Sc₂NiAl₈ (space group #123) by HSE06 -> average volume per atom 16 A^3/atom
CuIn₄AlSe₈ (space group #111) by LDA -> average volume per atom 26 A^3/atom
Rb₂Ag₂TiSe₄ (space group #21) by rVV10 -> average volume per atom 29 A^3/atom
Pd₂Al (space group #36) by r2SCAN -> average volume per atom 15 A^3/atom
Hf2Ni (space group I4/mcm) by LDA -> average volume per atom 17 A^3/atom [measured: volume 17.95 Å³/atom (diffraction)]
CSi₃ (space group #10) by HISS -> average volume per atom 15 A^3/atom
RbNaMgCl₄ (space group #107) by PBEsol -> average volume per atom 26 A^3/atom
L10 AuCu (space group #123) by AM05 -> average volume per atom 14 A^3/atom [measured: volume 14.39 Å³/atom (diffraction)]
Au₃AgZn₂ (space group #123) by LDA -> average volume per atom 15 A^3/atom
LaSc2N (space group R-3m) by PBEsol -> average volume per atom 20 A^3/atom
chalcopyrite CuGaTe₂, -1.5% axial strain in the [110] direction by PBEsol+D3(BJ) -> average volume per atom 26 A^3/atom
IrB (space group Cmcm) by CHGNet 0.3.0 (machine-learned potential) -> average volume per atom 11 A^3/atom